PBEsol gives Al3As2Sb (P3m1) (+1.5% uniaxial strain along [0001], other dimensions held) a theoretical minimum direct band gap of 0.539 eV.
HSEsol gives tetragonal Ba3HfTi2O9 (P4mm) a theoretical minimum direct band gap of 3.301 eV.
r2SCAN predicts that Ag2ZnSnS4 (I-42m) has a theoretical minimum direct band gap of 0.531 eV.
PBE0@PBE gives orthorhombic Ba2PbO4 (Pbam) a theoretical minimum direct band gap of 3.599 eV.
HSE06@PBE gives PbB2GeO6 (R-3) (+3% biaxial strain in the (0001) plane, other dimensions held) a theoretical minimum direct band gap of 5.474 eV.
BLYP predicts that ZnSe (P63mc) (on the lattice of ZnS) has a theoretical minimum direct band gap of 2.066 eV. Measurements on unstrained ZnSe (wurtzite, P63mc) find a band gap of 2.83 eV (300 K, direct).
LDA predicts that trigonal WMoSe3Te (P3m1) (+1% (0001) biaxial strain) has a theoretical minimum direct band gap of 0.686 eV.
GW (G₀W₀@PBE) gives monoclinic ScAl3N4 (Pm) a theoretical minimum direct band gap of 4.927 eV.
HSE06@PBE gives ZnPbO2 (P4mm) (-3% uniaxial strain along [100]) a theoretical minimum direct band gap of 3.032 eV.
HSE06@PBE predicts that monoclinic BiSbS3 (Cc) has a theoretical minimum direct band gap of 2.256 eV.
rev-vdW-DF2 gives beta-BiI (+3.6% (100) biaxial strain) a theoretical minimum direct band gap of 0.298 eV. When BiI (C2/m) is measured, the band gap is 0.14 eV (ARPES on cleaved).
r2SCAN gives monoclinic ZrSnGe4Si2O16 (Cm) (uniaxial [001] strain of -2.4%, laterally clamped) a theoretical minimum direct band gap of 3.168 eV.